LDA predicts that Se incorporated on the In sublattice (Se<sub>In</sub>) in WZ InAs (site fraction 1/18) (remark: doubtful) has a total spin moment per cell of 0.000 Bohr magnetons and a maximum local spin moment of 0.000 Bohr magnetons. HSEsol gives eta-Mn<sub>3</sub>N<sub>2</sub>(110) surface [I4/mmm, No. 139] (t<sub>film</sub> = 5.9 Å) (remark: not the ground state) a magnetization M of 2.53 μ_B/atom. PBEsol gives hexagonal GaHf<sub>2</sub>C [P6<sub>3</sub>/mmc, No. 194] an elastic constant C<sub>33</sub> of 263.8 GPa, an elastic constant C<sub>44</sub> of 104.1 GPa, a Poisson's ratio (Hill) of 0.208, a polycrystalline P-wave velocity of 5.068 km s⁻¹, a shear sound speed (polycrystalline) of 3.078 km s⁻¹ and a θ<sub>D</sub>^el of 402.6 K. TASK predicts that the (110) surface of ScNbO4 [C2/m] (11.1 Å film) has a computed electronic band gap of 4.54 eV. Measurements on bulk ScNbO4 (monoclinic wolframite-type, P2/c) find a band gap of 4.8 eV (powder, UV-vis diffuse reflectance).